Simulation summary

Within DFT (PBEsol), a Se-on-Te substitution (Se_Te) (next to 1 Cd and 3 Mg) in ZnCdMgTe3 (P6_3mc) (1 in every 18 substituted) is found to have a computed largest energy gap near the Fermi level of 0.956 eV and a computed energy of the lowest unoccupied state relative to the highest occupied state of 0.956 eV.
Within HSE06@PBE, ordered In0.5Ga0.5Se (P6_3mc) is found to have a computed largest energy gap near the Fermi level of 1.065 eV and a computed energy of the lowest unoccupied state relative to the highest occupied state of 1.065 eV.
Within PBE+D3(BJ), a Se-on-S substitution (Se_S) (site 2 of 4) in SnHfS4 (P3m1) (1 in every 16 substituted) is found to have a computed largest energy gap near the Fermi level of 1.012 eV and a computed energy of the lowest unoccupied state relative to the highest occupied state of 1.012 eV.
A neutral As-site vacancy (V_As) in WZ aluminium arsenide (supercell size: 72 atoms) was studied in DFT (PBE) (remark: doubtful: the moment doesn't fit the electron count, so bands are partly filled on this k-mesh), where its computed largest energy gap near the Fermi level equals 0.667 eV and its computed energy of the lowest unoccupied state relative to the highest occupied state equals 0.000 eV. In experiments on undoped AlAs (F-43m), the band gap is 2.13 eV (indirect).
Within HSE06 hybrid DFT, a neutral S-site vacancy (V_S) in a sheet of tantalum(IV) sulfide (36-atom simulation cell, biaxially strained in-plane by +4%) (remark: doubtful: the k-mesh, or the interpolation on it, may be too coarse) is found to have a computed largest energy gap near the Fermi level of 0.348 eV, a computed energy of the lowest unoccupied state relative to the highest occupied state of 0.348 eV, a net magnetic moment of the simulation cell (spin only) of 4 μB and a highest spin magnetic moment among all atomic sites of 0.397 μB.
A neutral S-on-Se antisite (site 3 of 4) in Ga2Se2S (P1) (30-atom cell) was studied in HSEsol, where its computed largest energy gap near the Fermi level equals 1.977 eV and its computed energy of the lowest unoccupied state relative to the highest occupied state equals 1.977 eV.
Within HSE06 hybrid DFT, a Sn-on-Pb substitution (Sn_Pb) (next to 2 S and 4 Se) in ordered PbS0.5Se0.5 (P4mm) (1 in every 16 substituted) is found to have a computed largest energy gap near the Fermi level of 0.317 eV and a computed energy of the lowest unoccupied state relative to the highest occupied state of 0.317 eV. As measured, undoped PbS0.5Se0.5 (alloy, Fm-3m) has a band gap of 0.33 eV (300 K).
Within HSE06 hybrid DFT, a C-on-N substitution (C_N) (next to 3 Al and 3 Sc) in AlSc2N3 (P-3m1) (1 in every 12 substituted) is found to have a computed largest energy gap near the Fermi level of 0.982 eV and a computed energy of the lowest unoccupied state relative to the highest occupied state of 0.000 eV.
Within revPBE+D3, matlockite-type BaFCl is found to have a computed largest energy gap near the Fermi level of 5.942 eV and a computed energy of the lowest unoccupied state relative to the highest occupied state of 5.942 eV.
Within DFT-LDA, a Sc-on-Ti substitution (Sc_Ti) (site 2 of 3) in TiSiC2 (P3m1) (1 in every 9 substituted) is found to have a computed largest energy gap near the Fermi level of 0.689 eV and a computed energy of the lowest unoccupied state relative to the highest occupied state of 0.000 eV.
A neutral Na-site vacancy (V_Na) in ordered Na0.25Li0.75H (Pm-3m) (supercell size: 32 atoms) was studied in PW91, where its computed largest energy gap near the Fermi level equals 3.671 eV and its computed energy of the lowest unoccupied state relative to the highest occupied state equals 0.000 eV.
A neutral Sr-site vacancy (V_Sr) in strontium titanium oxide (P4/mmm) (30-atom supercell at +1.5% (001) epitaxial strain) was studied in DFT (PBEsol), where its computed largest energy gap near the Fermi level equals 1.912 eV and its computed energy of the lowest unoccupied state relative to the highest occupied state equals 0.000 eV. In experiments on undoped SrTiO3 (cubic perovskite), the band gap is 3.3 eV (stated as direct at zone centre).
Within RPBE, a neutral Si vacancy (site 1 of 2) in GeSi3O8 (C2) (24-atom cell) is found to have a computed largest energy gap near the Fermi level of 2.848 eV and a computed energy of the lowest unoccupied state relative to the highest occupied state of 1.148 eV.
Al3ScO6 (R3) was studied in HSE03, where its computed largest energy gap near the Fermi level equals 6.814 eV and its computed energy of the lowest unoccupied state relative to the highest occupied state equals 6.814 eV.
Within DFT-LDA, a N-on-O substitution (N_O) in layered lithium niobite (1 in every 16 substituted) is found to have a computed largest energy gap near the Fermi level of 1.300 eV and a computed energy of the lowest unoccupied state relative to the highest occupied state of 0.000 eV.
Within HSE06@PBE, a neutral O vacancy (site 2 of 6) in GaAl3O6 (Cm) (30-atom cell) is found to have a computed largest energy gap near the Fermi level of 4.152 eV and a computed energy of the lowest unoccupied state relative to the highest occupied state of 4.152 eV. Measurements on GaAl3O6 (alloy, R-3c) find a band gap of 7.88 eV (film, XPS energy-loss onset).
Br substituting for S (site 3 of 3) in Sn2S3Se (P3m1) (1 in 12) was studied in DFT-LDA, where its computed largest energy gap near the Fermi level equals 0.495 eV and its computed energy of the lowest unoccupied state relative to the highest occupied state equals 0.000 eV.
tetragonal scheelite bismuth orthovanadate (I4_1/a) was studied in PBE0, where its computed largest energy gap near the Fermi level equals 3.986 eV and its computed energy of the lowest unoccupied state relative to the highest occupied state equals 3.986 eV.
Within PBE0, Y4MgZnS8 (F-43m) is found to have a computed largest energy gap near the Fermi level of 2.872 eV and a computed energy of the lowest unoccupied state relative to the highest occupied state of 2.872 eV.
A vanadium-on-P substitution in cristobalite-type boron orthophosphate (1 in every 5 substituted) was studied in HSE06 hybrid DFT, where its computed largest energy gap near the Fermi level equals 5.078 eV and its computed energy of the lowest unoccupied state relative to the highest occupied state equals 5.078 eV.
A Sn-on-Al substitution (Sn_Al) (site 5 of 8) in ordered AlSe0.625S0.375 (P3m1) (1 in every 24 substituted) was studied in rev-vdW-DF2, where its computed largest energy gap near the Fermi level equals 0.934 eV and its computed energy of the lowest unoccupied state relative to the highest occupied state equals 0.000 eV.
ordered In0.25Ga0.25Al0.5N (P-42m) was studied in DFT (PBEsol), where its computed largest energy gap near the Fermi level equals 1.854 eV and its computed energy of the lowest unoccupied state relative to the highest occupied state equals 1.854 eV.
Within PBE0, a N-on-O substitution (N_O) (next to 2 Mg and 2 Ti) in TiZrMgO5 (Amm2) (10% N doping) (remark: doubtful) is found to have a computed largest energy gap near the Fermi level of 2.784 eV.
N substituting for C (site 7 of 8) in 24R-SiC (R3m) (4.17% N) was studied in DFT (PBEsol), where its computed largest energy gap near the Fermi level equals 1.490 eV and its computed energy of the lowest unoccupied state relative to the highest occupied state equals 0.000 eV. As measured, undoped SiC (24R, R3m) has a band gap of 2.73 eV.